Computed values

TiSiC2 (space group P3m1) by r2SCAN+rVV10 → calculated band gap 1.21 eV
2H-tungsten ditelluride (space group P6_3/mmc) by GW (G0W0@PBE) → calculated band gap 1.10 eV [measured: WTe2 (1T' monolayer, Pmn21): band gap 0.06 eV (monolayer, film, doped, ARPES)]
AlB2-type TaB2 (space group P6/mmm) by GGA-PBE → density of states within about 0.2 eV of the Fermi energy 0.342 states/eV per atom, average Fermi velocity 8.579 10⁵ m/s, Hill shear modulus 200.1 GPa, Young's modulus E in the Hill approximation 492.5 GPa, elastic stiffness coefficient c11 599.2 GPa, elastic stiffness coefficient c12 147.2 GPa [measured: shear modulus 228 GPa (powder), Young's modulus 551 GPa (powder)]
InSbSe2 (space group P3m1) by AM05 → calculated direct gap Eg,dir 0.719 eV
Ru2Pt2GeSi3 (space group Pm) by GGA-PBEsol → volume per atom 14.4 Å^3/atom
Al2RhTi (space group Pmc2_1) by vdW-DF-C09 (remark: doubtful: it includes the strain energy of another functional's geometry) → heat of formation -0.60 eV/atom
GaCuBr4 (space group C2/m), +1% [010] uniaxial strain, lateral dimensions fixed by PBE+D3(BJ) (remark: doubtful) → uniaxial tensile stress (negative in compression) 0.451 GPa
K4CdP2 (space group R-3m) by PET-OMat-S (machine-learned potential) → volume per atom 36.8 Å^3/atom
Al2Se2Te (space group R3m) by SevenNet-l3i5 (machine-learned potential) (remark: doubtful: it includes the strain energy of another functional's geometry) → heat of formation -0.65 eV/atom
ZrTi2N3 (space group P-3m1) by GGA-PBE → density of states within about 0.4 eV of the Fermi energy 0.370 states/eV per atom
scandium aluminate (space group Pm-3m) by rigid-ion Morse (force field) → bulk elastic modulus 186 GPa [measured: ScAlO3 (GdFeO3-type perovskite, Pnma): bulk modulus 218 GPa (isothermal, from high-pressure compression)]
niobium dioxide (space group I4_1/amd) by GGA-PBE → heat of formation -2.55 eV/atom [measured: NbO2 (I41/a): formation enthalpy -796.2 kJ/mol, or -2.751 eV/atom (298 K)]
Pd2TeSe3 (space group P2_1), +1.6% equibiaxial strain in (010) by GGA-PBEsol → density of states within about 0.4 eV of the Fermi energy 0.557 states/eV per atom, E_strain 3.044 meV/atom, direction-averaged in-plane stress σip (positive for tension) 1.470 GPa
VMoS2Se2 (space group P-6m2), with the lattice vectors of MoReS2Se2 by PBE+D3(BJ) → average distance from each atom to its closest neighbor 2.449 Å, mean distance d_avg of the 6 nearest atoms from the V site 2.377 Å
Pd2BaAs2 (space group I4/mmm), C2/m before relaxation by GGA-PBE → volume per atom 21.9 Å^3/atom
In5P3Bi2 (space group I-4m2) by GGA-PBEsol → lowest zone-centre optic mode frequency (negative when imaginary) 21.13 cm⁻¹
Sn2Ge2SSe2Te (space group Pm), at 1.5 GPa by rev-vdW-DF2 (remark: doubtful: the gap is so narrow that the bands may be inverted) → conduction-band effective mass 0.30 m0
Mo2SeTe3 (space group P-6m2), +1% equibiaxial strain in (0001) by GGA-PBE → calculated band gap 0.31 eV
copper(II) sulfide (space group P4_2/mmc) by WC (remark: doubtful: it includes the strain energy of another functional's geometry) → heat of formation -0.16 eV/atom [measured: CuS (P63/mmc): formation enthalpy -53.1 kJ/mol, or -0.275 eV/atom (298 K)]
LaSc2S4Br (space group P4/mmm), +4.5% shear strain between [001] and [100] by GGA-PBEsol → lowest zone-centre optic mode frequency (negative when imaginary) 18.74 cm⁻¹
SnSi4C2Ge3 (space group Cm) by GFN1-xTB (tight binding) (remark: without LO-TO splitting) → top zone-centre optical mode 670 cm⁻¹
PbSi2C2Sn (space group P3m1), on the lattice of GeSi2C2Sn by GGA-PBEsol → average distance from each atom to its closest neighbor 1.982 Å, mean distance d_avg of the 3 nearest atoms from the Pb site 2.490 Å
α-Ti (space group P63/mmc), +1.5% biaxial strain in the (0001) plane by PET-MAD-S 1.6 (machine-learned potential) (remark: without LO-TO splitting) → top zone-centre optical mode 196 cm⁻¹
V2Mg4O9 (space group P-3c1) by PET-MAD-S 1.6 (machine-learned potential) (remark: without LO-TO splitting) → top zone-centre optical mode 823 cm⁻¹
InAg (space group R-3m), +3% equibiaxial strain in (0001) by r2SCAN+rVV10 → density of states within about 0.2 eV of the Fermi energy 0.360 states/eV per atom
Ge2ZrTiO6 (space group R3m) by SevenNet-0 (machine-learned potential) → volume per atom 13.8 Å^3/atom
NbHfBa2O6 (space group P4/mmm) by AM05 → density of states within about 0.2 eV of the Fermi energy 0.239 states/eV per atom
PbGe7 (space group I-42m) by GFN1-xTB (tight binding) → volume per atom 26.1 Å^3/atom
Fe7NiN2 (space group P4/mmm) by GGA-PBE → heat of formation -0.04 eV/atom
Ca2Br3I (space group P-6m2) by SevenNet-0 (machine-learned potential) → elastic stiffness coefficient c44 6.44 GPa, Poisson's ratio from the Hill-averaged bulk and shear moduli 0.388
PZT 50/50 (space group I4mm) by GGA-PBE → calculated direct gap Eg,dir 2.801 eV
ReWS3Se (space group P3m1) by PBE+D3(BJ) → lattice parameter a 3.216 Å, lattice parameter c 12.05 Å, ρ 8.385 g/cm3, average distance from each atom to its closest neighbor 2.422 Å